Computed values

1. LaCuOS in P4/nmm: PBE0 volume 17.0 Å³ per atom [lab value: volume 17.00 Å³/atom (diffraction)]
2. tetragonal BiOBr in P4/nmm: SCAN volume 21.7 Å³ per atom [lab value: volume 20.64 Å³/atom (diffraction)]
3. Tl3VS4 in I-43m: rVV10 volume 27.6 Å³ per atom [lab value: volume 26.41 Å³/atom (diffraction)]
4. cubic Laves phase LuFe2: optB86b-vdW volume 14.7 Å³ per atom
5. CuF in F-43m: MACE-MPA-0 (a learned potential that was trained on PBE), at its own relaxed structure and not DFT's volume 13.8 Å³ per atom
6. pyrite-type RuS2 in Pa-3: PET-OMat (a learned potential that was trained on PBE), at its own relaxed structure and not DFT's volume 15.0 Å³ per atom [lab value: volume 14.72 Å³/atom (diffraction)]
7. spinel FeCr2S4 in Fd-3m: optB88-vdW volume 17.3 Å³ per atom [lab value: volume 17.85 Å³/atom (diffraction)]
8. PtAs2 in Pa-3: MS2 volume 17.6 Å³ per atom [lab value: volume 17.71 Å³/atom (diffraction)]
9. L12 LaPd3 in Pm-3m: LAK volume 20.2 Å³ per atom [lab value: volume 18.89 Å³/atom (diffraction)]
10. AgAsSe2 in R-3m: HSE06 volume 21.4 Å³ per atom [lab value: volume 22.54 Å³/atom (diffraction)]
11. perovskite BaZrS3: r2SCAN+rVV10 volume 24.9 Å³ per atom
12. bismuth manganese telluride Bi2MnTe4 in R-3m: vdW-DF3-opt2 volume 31.3 Å³ per atom [lab value: volume 31.69 Å³/atom (diffraction)]